Crystal  Space group  Case  observed  Functional  Result
BiHgSrH  No. 156  element: Sr  -  PBEsol, harmonic  frequency of the lowest optical phonon at the zone's centre by PBEsol (negative if imaginary) 85 cm⁻¹; highest phonon at Γ without the LO shift by PBEsol 1168 cm⁻¹; lowest phonon among the waves that double the cell (negative if imaginary) by PBEsol -11 cm⁻¹; most imaginary phonon (negative, or 0 if there is none) by PBEsol -11 cm⁻¹; top of the phonon spectrum by PBEsol 1233 cm⁻¹
NaRb2As  No. 63  element: Na  -  PBEsol, harmonic  frequency of the lowest optical phonon at the zone's centre by PBEsol (negative if imaginary) 48 cm⁻¹; highest phonon at Γ without the LO shift by PBEsol 250 cm⁻¹; lowest phonon among the waves that double the cell (negative if imaginary) by PBEsol 27 cm⁻¹; most imaginary phonon (negative, or 0 if there is none) by PBEsol 0 cm⁻¹; top of the phonon spectrum by PBEsol 252 cm⁻¹; mean phonon frequency by PBEsol 86 cm⁻¹
CuDyS2  No. 166  element: Cu  -  PBEsol, harmonic  frequency of the lowest optical phonon at the zone's centre by PBEsol (negative if imaginary) 64 cm⁻¹; highest phonon at Γ without the LO shift by PBEsol 430 cm⁻¹; lowest phonon among the waves that double the cell (negative if imaginary) by PBEsol -11 cm⁻¹; most imaginary phonon (negative, or 0 if there is none) by PBEsol -11 cm⁻¹; top of the phonon spectrum by PBEsol 449 cm⁻¹
indium sulphide (In2S3)  No. 44  element: In  In2S3 (tetragonal defect spinel, I41/amd): highest zone-centre phonon 367 cm⁻¹ (Raman scattering)  PBEsol, harmonic  frequency of the lowest optical phonon at the zone's centre by PBEsol (negative if imaginary) 39 cm⁻¹; highest phonon at Γ without the LO shift by PBEsol 347 cm⁻¹; lowest phonon among the waves that double the cell (negative if imaginary) by PBEsol 21 cm⁻¹; most imaginary phonon (negative, or 0 if there is none) by PBEsol 0 cm⁻¹; top of the phonon spectrum by PBEsol 371 cm⁻¹; mean phonon frequency by PBEsol 187 cm⁻¹